First-principles data

SevenNet-l3i5 (machine-learned potential) predicts that KLaZr2O6 (space group #44) (remark: without LO-TO splitting) has an ω_max(Γ) of 760 1/cm.
DFT-r2SCAN predicts that HfZr2N3 (space group #12) (C2/m ordered phase) (remark: doubtful: it includes the strain energy of another functional's geometry) has a total energy with respect to the Immm-ordered phase of -3.103 meV/atom.
HSEsol gives a two-dimensional (2D) nanosheet of TiSn2S3Se3 a calculated electronic band gap of 0.84 eV.
DFT-PBE predicts that a two-dimensional (2D) nanosheet of AgBP2S6 (remark: without LO-TO splitting) has an ω_max(Γ) of 664 1/cm.
DFT-PBE gives Ca2SnSb (space group #38) ((010) in-plane biaxial strain of +2.4%) a calculated electronic band gap of 0.00 eV.
DFT-PBE predicts that Co2Ni11In9 (space group #12) has an E_form of -0.06 eV per atom.
MACE-MPA-0 (machine-learned potential) gives In3ScO6 (space group #146) a lowest zone-centre optic mode frequency (negative when imaginary) of 124.9 1/cm.
DFT-PBE gives ordered TiGa0.5Al0.5 (space group #65) (+1.5% strain along [010], no Poisson relaxation) a density of states within about 0.2 eV of the Fermi energy of 0.866 states/eV per atom, an average vF of 3.204 10⁵ m/s, an energy relative to the unstrained structure of 1.371 meV/atom and a longitudinal stress in uniaxial tension (+) or compression (−) of 2.567 GPa.
In the lab, unstrained CaSO4 (Cmcm) shows a highest zone-centre phonon of 1160 cm⁻¹ (Raman). DFT-PBEsol predicts that calcium sulfate (space group #216) (uniaxially strained by +1% along [001]) (remark: doubtful: differences from other cells or methods may come from unequal k-meshes, smearings or other settings; without LO-TO splitting) has an ω_max(Γ) of 1082 1/cm.
HSEsol predicts that Hg2SSe (space group P3m1) (+0.5% uniaxial strain along [0001]) has a calculated electronic band gap of 0.00 eV.
PET-OMAD-S (machine-learned potential) gives ordered CdS0.5Se0.5 (space group #156) (uniaxially strained by -0.75% along [0001]) (remark: without LO-TO splitting) an ω_max(Γ) of 263 1/cm.
WC gives Co4HfZrSi4 (space group C2/m) (-0.75% uniaxial strain along [001]) a density of states within about 0.2 eV of the Fermi energy of 0.527 states/eV per atom.
HSE06@PBE predicts that AlBN2 (space group Cm) (+1% biaxial strain in the (001) plane) has a calculated minimum direct band gap of 4.051 eV.
optB88-vdW gives ordered InTe0.5Se0.5 (space group #160) an E_form of -0.39 eV per atom.
EAM (force field) gives Co2Ni2Cu (space group #160) a mean atomic volume of 11.2 Å^3/atom.
DFT-PBE gives a sheet of CrGeTe3 a VBM depth below vacuum of 4.84 eV.